Computed values

- cubic perovskite cesium cadmium fluoride: DFT-LDA V/N 16.9 A^3/atom
- rock-salt PbTe (Fm-3m), -0.5% biaxial strain in the (110) plane: GW (G0W0 from PBE) calculated lowest direct band-gap energy E$_{dir}$ 1.139 eV [lab value: unstrained PbTe (rocksalt, Fm-3m): smallest direct gap = 0.32 eV (300 K)]
- SmNaS$_{2}$ (P4/mmm), -1.6% biaxial strain in the (001) plane: PET-OMat-S (machine-learned potential) V/N 22.4 A^3/atom
- K$_{4}$Ag$_{2}$AsBi (Amm2): PET-MAD-S 1.6+D3(BJ) (machine-learned potential) lowest optical-branch frequency at the BZ center (negative for an imaginary mode) 56.34 cm⁻¹
- brannerite-type V$_{2}$CuO$_{6}$ (C2/m): PBE+D2 (remark: not the ground state) largest on-site spin moment 0.000 Bohr magnetons [lab value: V2CuO6 (P-1): ordered moment = 0.72 μB (for Cu, assuming one of two possible magnetic structures, extrapolated to 0 K, by neutron diffraction, on a powder)]
- ZrHfO$_{4}$ (P$\bar{4}$m2), +1.6% biaxial strain in the (001) plane: r2SCAN meta-GGA CBM effective mass 0.81 m0
- ReTaS$_{2}$Se$_{2}$ (P$\bar{6}$m2): revTPSS density of states within about 0.2 eV of the Fermi energy 0.721 states/eV per atom
- PbBaAsI (Pmm2): DFT (PBEsol) V/N 47.9 A^3/atom
- WAgO$_{3}$ (Pm$\bar{3}$m): DFT (PBEsol) lowest optical-branch frequency at the BZ center (negative for an imaginary mode) 79.69 cm⁻¹
- alpha-VNaO$_{3}$, +2% biaxial strain in the (001) plane, other dimensions held: DFT (PBE) energy relative to the unstrained structure 1.554 meV atom⁻¹, average of the two in-plane principal stresses (tension taken as positive) 1.096 GPa
- K$_{2}$Se$_{3}$ (Cmc2$_{1}$): DFT-LDA (remark: without LO-TO splitting) highest phonon wavenumber at q = 0 (without LO–TO splitting) 234 cm⁻¹
- Nb2TiWO8 (Cm, #8), at 9 GPa: r2SCAN meta-GGA (remark: doubtful: the cells may differ in a second way, such as a distortion that only some of them made, so their differences needn't come from the stated change) maximum distance from W to its first-shell neighbors 2.236 Å, volumetric change -7.003 %
- Ge$_{5}$SnN$_{8}$ (Pm), -1% biaxial strain in the (100) plane: r2SCAN meta-GGA energy relative to the unstrained structure 2.512 meV atom⁻¹, average of the two in-plane principal stresses (tension taken as positive) -3.126 GPa
- VMoNb$_{2}$O$_{8}$ (Pm): DFT (PBEsol) (remark: doubtful) largest on-site spin moment 1.360 Bohr magnetons
- B$_{2}$NP (Cm): MACE-MPA-0 (machine-learned potential) bulk modulus B 192 GPa
- InGaNAs (P3m1), +2.4% biaxial strain in the (0001) plane: PBE+SOC density of states within about 0.2 eV of the Fermi energy 0.272 states/eV per atom, mean Fermi speed 3.703 10⁵ m/s
- TiGeO$_{4}$ (Cmmm): HSE06 hybrid DFT calculated electronic band gap 2.81 eV
- cubic perovskite SnPbO$_{3}$: DFT (PBE) a-axis length 4.115 Å, D$_{calc}$ 8.912 g cm⁻³, avg. NN distance r$_{NN}$ 2.228 Å [lab value: SnPbO3 (phase not stated): density = 8.1 g/cm³]
- Ru$_{2}$SrCaO$_{6}$ (Amm2): DFT-LDA ΔH$_{f}$ -2.29 eV per atom
- Co$_{7}$Cu (P4/mmm), -0.5% biaxial strain in the (001) plane: DFT (PBE) strain along the (001) plane normal 0.622 %
- RuCu2Co2 (I4/mmm): r2SCAN+rVV10 density of states within about 0.2 eV of the Fermi energy 0.776 states/eV per atom, spin polarization near E$_{F}$ -32.27 %, largest on-site spin moment 1.809 Bohr magnetons
- AsSbSeTe$_{2}$, 2D slab, +6% biaxial strain in its plane: HSE06 hybrid DFT (remark: doubtful) ionization potential (IP) 5.66 eV
- ZnSiN2 (P-6m2): PBE+D3(BJ) a-axis length 3.142 Å, lattice constant c 5.388 Å, D$_{calc}$ 4.379 g cm⁻³, avg. NN distance r$_{NN}$ 1.814 Å
- GaLiTe$_{2}$ (R3m): rev-vdW-DF2 V/N 30.2 A^3/atom
- Ti2MoIrSi4 (Pm, #6), -4.5% (001) biaxial strain, out-of-plane dimension fixed: DFT (PBE) (remark: doubtful: the average over energy may be far from the value at the Fermi level itself, and can even change the other way) density of states within about 0.2 eV of the Fermi energy 0.456 states/eV per atom
- TaNbO5 (Pmn21), -3% uniaxial strain along [001]: DFT (PBEsol) energy relative to the unstrained structure 8.880 meV atom⁻¹, uniaxial stress (tension positive) -6.639 GPa
- CuPt-ordered Ga2SbAs (R3m): DFT (PBE) ΔH$_{f}$ -0.22 eV per atom
- rutile MgF$_{2}$, -3% uniaxial strain along [100]: DFT (PBEsol) static dielectric constant 5.3 [lab value: unstrained MgF2 (P42/mnm): static permittivity = 5 (bulk value)]
- Nb$_{3}$TaSi$_{3}$Ge (Pm), +2.4% uniaxial strain along [001]: PET-MAD-S 1.6 (machine-learned potential) (remark: doubtful: it relaxed to a cell whose proportions differ from the given one's by over 8%) V/N 16.4 A^3/atom
- AlGa$_{5}$As$_{6}$ (R3): DFT (PBEsol) calculated electronic band gap 0.57 eV
- Ti$_{2}$SrBaO$_{6}$ (Pm), +0.8% biaxial strain in the (100) plane: rVV10 CBM effective mass 0.63 m0
- Ni$_{3}$LaB$_{4}$O$_{12}$ (R32): DFT (PBEsol) ΔH$_{f}$ -1.94 eV per atom